Computed values

compound; symmetry; theory; average volume per atom [Å^3/atom]; measured
Au2Pd4RhY; P4/mmm, #123; GGA-PBE; 17.0; -
SnSrF6; R-3, #148; r²SCAN; 19.9; -
W3MoC4; P-6m2; r²SCAN; 10.4; -
Ir2CsGeSb; I4mm, #107; r²SCAN; 26.7; -
Mo3NaTe3; P6_3/m, #176; r²SCAN; 25.1; -
ScPrSi; I4/mmm, #139; GGA-PBE; 24.8; -
HfCo4Si2; P42/mnm; r²SCAN; 12.4; -
Cs3InSn4; Cmcm; r²SCAN; 49.5; -
Nb4LaNaO12; I4/mmm, #139; r²SCAN; 13.6; -
PbTlRbS2; P2_1/m, #11; r2SCAN+rVV10; 30.7; -
FeNa2Cl4; Pbam, #55; r2SCAN+U+rVV10; 21.5; -
CaAgP; P-62m; r²SCAN; 19.9; volume 19.93 Å³/atom (diffraction)
YNaRb4O4; P2_12_12, #18; r²SCAN; 22.0; -
LuCsCl4; P2/c, #13; r2SCAN+rVV10; 34.4; -
Na2BaO4; C2/m, #12; r²SCAN; 14.7; -
MnPF6I; Imma, #74; HSE06; 19.6; -